First-principles data

BKS (force field) predicts that low quartz (SiO₂) has a volume of 12.7 Å³ per atom. Experimentally, SiO2 (P3221) has a volume of 12.58 Å³/atom (diffraction). PBE+D3 predicts that Mg2GeSiN4 in P21 (-1% biaxial strain in the (010) plane) has an electron effective mass of 0.31 electron masses. WC gives molybdenum tungsten niobium carbide (MoW₂NbC₄) in Pmm2 a volume of 10.6 Å³ per atom. DFT (PBEsol) gives lithium potassium indium fluoride (Li₂KInF₆) in Fm3̄m a volume of 18.0 Å³ per atom. r2SCAN meta-GGA predicts that Si6Ge5Sn in P3m1 has an electron effective mass of 0.28 electron masses. DFT (PBE) predicts that a free-standing 2D crystal of HfSnN₂Cl₂ (remark: doubtful) has an ionization energy of 7.02 eV. DFT (PBE) gives platinum palladium nickel silicide (PtPd₂NiSi₄) in Pm a formation energy of -0.52 eV per atom. SevenNet-0 (machine-learned potential) gives 4H-ZnS in P63mc (started as P63mc) a volume of 20.3 Å³ per atom. Experiment gives ZnS (P63mc) a volume of 19.81 Å³/atom (4-layer polytype, diffraction). r2SCAN meta-GGA predicts that Ti in Fm3̄m has a density of states within about 0.2 eV of the Fermi level of 1.516 states/eV per atom. DFT (PBE) predicts that AgCuIn₂ intermetallic in Pmmm (remark: doubtful: it includes the strain energy of another functional's geometry) has a formation energy of 0.13 eV per atom. DFT (PBEsol) predicts that Co₂Ni₂SiGe₃ in Pm ((001)-plane biaxial strain: +1.6%, cell clamped out of plane) (remark: doubtful) has an energy relative to the unstrained cell of 7.819 meV/atom. optB88-vdW gives Cd₂SeTe in R3m (remark: without LO-TO splitting) a highest zone-center phonon of 168 cm⁻¹. WC gives tin silicide (SnSi₇) in R3 (under an applied pressure of 6 GPa) a volume of 18.0 Å³ per atom. DFT (PBE) gives MAX-phase Mo₂GaC a formation energy of -0.18 eV per atom. PET-MAD-S 1.6 (machine-learned potential) predicts that MoGeSi in Cmmm (-2.4% strain applied along the [001] axis) has a volume of 13.9 Å³ per atom. WC gives Na₆SiTe in P6̄m2 a density of states within about 0.2 eV of the Fermi level of 0.224 states/eV per atom. DFT (PBEsol) predicts that Ag₆GaBi intermetallic in Pmm2 (ε_biax = -1.5% in the (001) plane) has a density of states within about 0.2 eV of the Fermi level of 0.291 states/eV per atom and a mean in-plane stress, positive in tension of -1.865 GPa. DFT (PBE) gives α-PbO2-type GeO2 in Pbcn a calculated band gap of 1.72 eV. As measured, GeO2 (rutile, P42/mnm) has a band gap of 4.68 eV (10 K, optical absorption). DFT (PBE) predicts that HfZr2TiO8 in Cm (+1.5% biaxial strain in the (010) plane, other dimensions held) has a calculated band gap of 2.81 eV. DFT-LDA predicts that nickel titanium antimonide (NiTiSb) in F4̄3m has a density of states within about 0.2 eV of the Fermi level of 1.037 states/eV per atom and a mean Fermi velocity of 2.565 10⁵ m/s. SevenNet-l3i5 (machine-learned potential) gives NbTaCSi in R3m a volume of 14.1 Å³ per atom. PET-OMAD-S (machine-learned potential) predicts that barium scandium silver antimonide (BaScAg₂Sb₄) in P4mm has a lowest optical phonon at the zone centre (negative if imaginary) of 44.69 cm⁻¹. DFT (PBE) gives wurtzite MgTe (ε_biax = +3% in the (101̄0) plane) a volume of 35.5 Å³ per atom. In experiments on unstrained MgTe (P63mc), the volume is 32.42 Å³/atom (diffraction). DFT (PBE) predicts that Ge₃Si in P6̄m2 (remark: without LO-TO splitting) has a highest zone-center phonon of 444 cm⁻¹.